Simulation summary

Cd1 O6 Pb1 S2 [Pm, #6] (+3% uniaxial strain along [001]) was studied in GLLB-SC, where its calculated smallest direct gap equals 5.139 eV.

Within HSE06, Br3 Cu1 P1 Rb4 [P-6m2, #187] (remark: doubtful: the k-mesh, or the interpolation on it, may be too coarse) is found to have a net magnetic moment of 0.0 μB/atom.

In the lab, PbTe (Fm-3m) shows a shear modulus of 23.1 GPa, a Young's modulus of 56 GPa (cubic, 293 K, polycrystal average from single-crystal data), a C11 of 104 GPa (ultrasound velocity), a C12 of 7.64 GPa (single crystal, 303.2 K) and a C44 of 13.44 GPa (303.2 K, measured by Houston et al.). rock salt PbTe was studied in r2SCAN, where its shear modulus (Hill average) equals 26.80 GPa, its Young's modulus (Hill average) equals 66.71 GPa, its elastic constant C11 equals 117.7 GPa, its elastic constant C12 equals 6.41 GPa and its elastic constant C44 equals 15.64 GPa.

Al1 In1 O3 [Pm-3m, #221] was studied in optB86b-vdW, where its calculated band gap equals 0.0 eV.

Within PBE, η-AuSn4 [Ccce, #68] (-0.8% biaxial strain in the (010) plane) (remark: doubtful) is found to have an energy relative to the unstrained cell of 1.120 meV/atom.

As measured, Bi1 I1 Te1 (P3m1) has a density of 6.91 g/cm³ (experimental density). Within PBE+D3(BJ), Bi1 I1 Te1 [P6_3mc, #186] is found to have a density of 6.892 g/cm³, a mean distance to the nearest neighbour of 3.119 Å, a lattice constant a of 4.335 Å, a lattice constant c of 13.72 Å and a mean distance from the I site to its 3 nearest neighbours of 3.276 Å.

Within HSE06@PBE, Ge1 Hf2 O6 [C2, #5] (+2.4% biaxial strain in the (100) plane) is found to have a calculated band gap of 6.0 eV.

In the lab, As1 Cu3 S4 (Pmn21) shows a volume of 18.37 Å³/atom (diffraction). As1 Cu3 S4 [Pmn2_1, #31] was studied in vdW-DF2, where its volume equals 21 Å³/atom.

Within PBE, Al1 In4 N6 Sc1 [Cm, #8] (-2% uniaxial strain along [100]) is found to have a volume of 15 Å³/atom.

Within PBE, Hf4AlN3 [P63/mmc] (+1.5% biaxial strain in the (0001) plane) is found to have a density of states within about 0.4 eV of the Fermi level of 0.249 states/eV per atom, an energy relative to the unstrained cell of 7.022 meV/atom and a mean in-plane stress, positive in tension of 5.593 GPa.

Within PBEsol, Ba2YNbO6 [Fm-3m] (-0.75% biaxial strain in the (110) plane) is found to have an energy relative to the unstrained cell of 1.474 meV/atom and a mean in-plane stress, positive in tension of -2.176 GPa.

BaTiNi2Sb2 [R3m] (+1% uniaxial strain along [0001]) was studied in PBEsol, where its density of states within about 0.2 eV of the Fermi level equals 0.464 states/eV per atom and its energy relative to the unstrained cell equals 0.589 meV/atom.

Measurements on GeO2 (rutile, P42/mnm) find a band gap of 4.68 eV (10 K, optical absorption). Within PBE, GeO2 [Ima2] is found to have a calculated band gap of 3.8 eV.

In3 O6 Sc1 [R3, #146] (-2.25% biaxial strain in the (0001) plane) was studied in PBEsol, where its energy relative to the unstrained cell equals 13.16 meV/atom and its mean in-plane stress, positive in tension equals -7.318 GPa.

As measured, NbN (δ, cubic, Fm-3m) at ambient pressure has a band gap of 0 eV (a metal, no gap). Within PBEsol, NbN [Fm-3m] (at 1.5 GPa) is found to have a calculated band gap of 0.0 eV.

Within PBE, Ga1 Mn3 [P2_1/m, #11] is found to have a shortest distance from Ga to its first shell of neighbours of 2.517 Å and a longest distance from Ga to its first shell of neighbours of 2.662 Å.